## hexagonal UGa₂ (space group P6/mmm, #191)
DFT-PBEsol results
remark: doubtful: the cell's symmetry or starting geometry may have kept it from a lower structure
DOS within ~0.2 eV of E_F: 1.392 states/eV per atom
average Fermi velocity: 2.458 10⁵ m/s
degree of spin polarisation around E_F: 24.30 %
maximum spin magnetic moment on a single atom: 1.947 Bohr magnetons
experiment: ordered moment = 3 μB (for U, neutron diffraction)

## tetragonal LuAu₂O₄ (space group I4₁/a, #88)
MACE-MPA-0 (machine-learned potential) results
compression modulus: 153 GPa

## hexagonal Ga₆IrTeSe (space group P6̄2c, #190)
DFT-r2SCAN results
density: 7.459 g/cm³
mean nearest-neighbour distance: 2.642 Å
lattice parameter a: 7.012 Å
c lattice constant: 8.544 Å
mean first-shell distance at the Ga site: 3.061 Å

## SmLa2O4Cl (space group P4/mmm)
DFT-HSE06 results
cell volume per atom: 18.9 Å3/atom

## monoclinic AgZnAlSe₃ (space group Cm, #8), ordered Cm structure with 71% unlike-atom pairs
revTPSS results
calculated E_gap: 0.79 eV

## cubic MgMnCoPt (space group P4̄3m, #215)
DFT-r2SCAN results
DOS within ~0.4 eV of E_F: 0.729 states/eV per atom
degree of spin polarisation around E_F: -36.47 %
maximum zone-centre phonon frequency ω_max of the modelled cell: 328.4 cm^-1
maximum spin magnetic moment on a single atom: 3.613 Bohr magnetons
energy per atom referenced to the F4̄3m atomic arrangement: 26.75 meV/atom

## hexagonal Ga₂TeSe (space group P6̄m2, #187)
vdW-DF2 results
cell volume per atom: 31.5 Å3/atom

## monoclinic NiWO₄
DFT-PBEsol results
average electron effective mass: 0.84 mₑ

## monoclinic NbSnSSe₃ (space group Cm, #8)
MACE-MPA-0 (machine-learned potential) results
remark: doubtful: it includes the strain energy of another functional's geometry
ΔE_f: -0.55 eV/atom

## tetragonal GePb₄C₄Sn (space group I4̄, #82)
DFT (LDA) results
remark: doubtful: it includes the strain energy of another functional's geometry
ΔE_f: 1.18 eV/atom

## triclinic C₃H₃N₇S₃ (space group P1̄, #2)
r²SCAN+rVV10 results
calculated lowest direct bandgap: 0.982 eV

## C8H6I4 (space group P-1)
rVV10 results
hole effective mass (harmonic mean over directions): 1.103 mₑ

## tetragonal Sr₆CSeCl₆ (space group P4/mmm, #123)
WC results
polycrystalline shear modulus in the Voigt-Reuss-Hill approximation: 20.62 GPa
Young's modulus (Voigt–Reuss–Hill average): 52.27 GPa
C11: 93.46 GPa
C12: 10.65 GPa
C13: 11.67 GPa
C33: 82.99 GPa

## Tb2O2Se (space group I4/mmm)
DFT-PBEsol results
cell volume per atom: 17.2 Å3/atom

## TaMn2Ga (space group P4/mmm), +3.6% biaxial strain in the (001) plane
DFT (LDA) results
total magnetic moment per atom: 0.45 Bohr magnetons per atom

## tetragonal Fe₄Ni₂GaGe (space group P4̄m2, #115)
MACE-MPA-0 (machine-learned potential) results
polycrystalline shear modulus in the Voigt-Reuss-Hill approximation: 44.21 GPa
Young's modulus (Voigt–Reuss–Hill average): 122.2 GPa
C11: 279.3 GPa
C12: 74.46 GPa
C13: 168.3 GPa
C33: 174.1 GPa

## trigonal HfRuCl₆ (space group P3̄1m, #162)
r²SCAN+rVV10 results
density: 4.256 g/cm³
mean nearest-neighbour distance: 2.412 Å
c lattice constant: 5.833 Å
Cl-site bond length averaged over the 2 nearest neighbours: 2.430 Å

## rhombohedral PdLi₆ (space group R3̄m, #166)
PET-OMat-S (machine-learned potential) results
wavenumber of the lowest-lying optical phonon at the Brillouin zone centre (negative if imaginary): 116.2 cm^-1

## LaPtGeSi (space group Cmcm)
DFT-r2SCAN results
lattice parameter a: 4.356 Å
lattice parameter b: 17.22 Å
c lattice constant: 4.341 Å
density: 8.864 g/cm³
mean nearest-neighbour distance: 2.668 Å

## monoclinic InTe (space group C2/m, #12)
DFT (LDA) results
calculated lowest direct bandgap: 0.496 eV
experiment: InTe (tetragonal TlSe-type, I4/mcm): band gap = 0.4 eV (77 K, scanning tunnelling spectroscopy)

## Cs2PtBr6 (space group Fm-3m), on the lattice of Cs2NpBr6
DFT-HSE06 results
calculated lowest direct bandgap: 2.595 eV
experiment: unstrained Cs2PtBr6 (Fm-3m): optical gap = 1.88 eV (powder)

## cubic TaZn₇ (space group Fm3̄m, #225), ε_[111] = +3%, uniaxial
PET-OMAD-S (machine-learned potential) results
cell volume per atom: 14.7 Å3/atom

## trigonal Ca₃Ag₂Sn₂As₄ (space group P3̄m1, #164), -0.5% isotropic strain within the (0001) plane
r²SCAN+rVV10 results
DOS within ~0.4 eV of E_F: 0.134 states/eV per atom
ΔE vs. the undeformed cell: 0.651 meV/atom
average in-plane stress (tensile positive): -0.759 GPa

## orthorhombic TiSi (space group Cmmm, #65), ε_[001] = +1%, uniaxial
MACE-MPA-0 (machine-learned potential) results
cell volume per atom: 14.4 Å3/atom

## YZrTiNi9 (space group R3m)
DFT-PBEsol results
cell volume per atom: 12.8 Å3/atom

## monoclinic Na₂SiS₃ (space group C2/m, #12)
DFT-HSE06 results
Na-site bond length averaged over the 7 nearest neighbours: 3.134 Å

## rhombohedral K₂InBiCl₆ (space group R3, #146)
MACE-MPA-0 (machine-learned potential) results
polycrystalline shear modulus in the Voigt-Reuss-Hill approximation: 5.02 GPa
Young's modulus (Voigt–Reuss–Hill average): 13.61 GPa
C11: 23.38 GPa
C12: 14.86 GPa
C13: 12.47 GPa
C33: 17.87 GPa

## Fe4PtPd3 (space group C2/m)
SevenNet-0 (machine-learned potential) results
remark: without LO-TO splitting
ω_max(Γ): 187 cm^-1

## tetragonal MgZnO₂ (space group I4̄2d, #122)
GW (G0W0 from PBE) results
calculated lowest direct bandgap: 3.808 eV
experiment: MgZnO2 (alloy, P63mc): band gap = 4.5 eV (film)

## cubic FeNbF₆ (space group Fm3̄m, #225)
DFT-r2SCAN results
ΔE_f: -2.90 eV/atom

## rhombohedral Cu₃VSe₂Te₂ (space group R3m, #160)
DFT-PBEsol results
hole effective mass (harmonic mean over directions): 0.466 mₑ
energy per atom referenced to the Cmm2 atomic arrangement: 3.425 meV/atom

## trigonal Al₅InN₂As₄ (space group P3m1, #156)
DFT-r2SCAN results
calculated E_gap: 0.00 eV